First-principles data

intermetallic SrCa2LaPt (P4/mmm) by DFT-r2SCAN → Vzz at the Sr nucleus 1.37 ×10²¹ V/m², Sr quadrupolar asymmetry parameter ηQ 0.00, Sr quadrupolar coupling constant CQ (absolute value) 10.1 MHz, highest Sr NQR frequency 1.68 MHz, Vzz at the Ca nucleus -5.13 ×10²¹ V/m², Ca quadrupolar asymmetry parameter ηQ 0.08
C5H4ClIN4O (P21/c) by r2SCAN+rVV10 → volume per atom 12.3 Å³ per atom [experimental value: volume = 12.78 Å³/atom (125 K, diffraction)]
intermetallic Sr3GaSn2 (Pnma) by DFT-r2SCAN → volume per atom 34.1 Å³ per atom
BaBiS3 (P212121) by r2SCAN+rVV10 → mean Ba Bader volume 25.7 Å³, mean Bi Bader volume 23.9 Å³, mean S Bader volume 29.1 Å³
scandium vanadium boride ScVB3 (Cmcm) by DFT-r2SCAN → imaginary part of the interband dielectric function at 3 eV 16, imaginary part of the interband dielectric function at 5 eV 7.9
intermetallic ScTiCoRu (P4mm) by DFT-r2SCAN → intraband plasma frequency 3.39 eV, Fermi velocity vF (rms) 4.68 ×10⁵ m/s, interconnect figure of merit ρλ 21.5 ×10⁻¹⁶ Ω m², ωp,min 2.99 eV, largest principal value of ωp 3.57 eV, ρλ product along the best axis 18.4 ×10⁻¹⁶ Ω m²
Mn2SSe2 (R-3m) by r2SCAN+rVV10 → volume per atom 19.7 Å³ per atom
sodium palladium arsenide NaPd4As3 (Imm2) by DFT-r2SCAN → lightness in the CIE L*a*b* color space 79, CIE a* -2, CIELAB yellow-blue coordinate b* 3, CIELAB chroma C* 3
intermetallic PdInGa5 (P4/mmm) by DFT-r2SCAN (remark: elastically unstable) → elastic stiffness constant C11 83.8 GPa, elastic stiffness constant C12 48.2 GPa, elastic stiffness constant C13 55.9 GPa, elastic stiffness constant C33 81.6 GPa, elastic stiffness constant C44 -23.3 GPa, elastic stiffness constant C66 9.8 GPa
CuInSe4Si (I-4) by DFT-HSE06 → theoretical smallest valence-to-conduction band separation at the same k-point 2.19 eV, theoretical fundamental gap including spin–orbit effects 2.14 eV
C14H6CaCuN2O8 (P21/c) by r2SCAN+rVV10 → dNN(C–H) 1.08 Å, dNN(C–O) 1.24 Å, dNN(C–N) 1.33 Å, shortest C–C bond length 1.38 Å, dNN(Cu–N) 1.93 Å, dNN(Ca–O) 2.27 Å
calcium indium nitride Ca8InN4 (I4/m) by DFT-r2SCAN → intraband plasma frequency 2.08 eV, Fermi velocity vF (rms) 4.24 ×10⁵ m/s, interconnect figure of merit ρλ 61.5 ×10⁻¹⁶ Ω m², ωp,min 0.42 eV, largest principal value of ωp 3.54 eV, ρλ product along the best axis 21.6 ×10⁻¹⁶ Ω m²